[PBE+D3(BJ)] 2H-TaS2: mean atomic volume = 18.5 Å3/atom; vs measured: volume = 19.18 Å³/atom (diffraction)
[DFT (PBEsol)] Ba3ZrHf2O9 (P4/mmm), (001) plane strained biaxially by -0.5%: lattice strain Δd/d0 of the (001) planes = 0.249 %